Calculated properties

crystal  space group  case  theory  remark  magnetic moment [Bohr magnetons per atom]  experimental value
LaCoNiP$_2$  I$\bar{4}$m2  (001) biaxial strain, ε = +1%  DFT-PBEsol  -  0.20  -
MnGa$_{12}$  Im$\bar{3}$  -  DFT-PBEsol  -  0.03  -
RuCoAl  Cmcm  +1.6% biaxial strain in the (001) plane, other dimensions held  DFT-r2SCAN  -  0.93  -
hexagonal FeGe  -  (10$\bar{1}$0) plane strained biaxially by +3%, remaining dimensions unchanged  HISS  -  1.37  unstrained FeGe (cubic B20, P213): saturation moment per atom 0.5 μB
CuBi$_2$MnO$_6$  C2/m  -  optB88-vdW  not the ground state  0.32  -
Zr$_3$FeZn$_2$  P4/mmm  -  DFT-PBEsol  -  0.08  -
Cs2NaFeCl6 double perovskite  Fm-3m  +1.5% shear strain between [001] and [110]  DFT-PBEsol  -  0.50  -
CoNiAgAl  Pmm2  -  r2SCAN+rVV10  -  0.55  -
LiFeHf$_2$O$_6$  R3  at the lattice parameters of LiFeTi$_2$O$_6$  r2SCAN+rVV10  -  0.50  -
FeNi3B2  Fmm2  -  HISS  not the ground state  0.58  -
Co$_7$Ag  Fm$\bar{3}$m  at the lattice parameters of Co$_7$Cu  DFT-r2SCAN  -  1.59  -
Ru$_2$Al  P$\bar{3}$m1  at the lattice parameters of Cu$_2$Al  DFT-r2SCAN  -  0.35  -
BaEu4Sc  P4/mmm  -  DFT-r2SCAN  -  5.19  -
Ba$_2$MnTeO$_6$  Fm$\bar{3}$m  -  TASK  not the ground state  0.50  -
MgMnNi4Au2N2  I4/mmm  -  r2SCAN+rVV10  not the ground state  0.37  -
CuCrO$_2$  Cmcm  at 3 GPa  AM05+U  -  0.00  -